DFT results

cesium hexafluorogermanate [Fm-3m] / PBE0@PBE / calculated bandgap energy 9.08 eV
Cd2P3I [C2/c], (001) surface, 7.4 Å film / r2SCAN meta-GGA (remark: doubtful: a missing or small moment may come from starting with too little spin, or none) / calculated bandgap energy 0.24 eV [lab value: bulk Cd2P3I (C2/c): band gap = 1.74 eV (powder)]
CaPd2As2 [I4/mmm] / GGA-PBE / calculated bandgap energy 0.00 eV [lab value: band gap = 0 eV (ThCr2Si2 type, collapsed tetragonal, a metal, no gap)]
SrAl2Si2 [P-3m1], (11-20)-oriented surface, 4.2 Å thick film / GGA-PBE / calculated bandgap energy 0.69 eV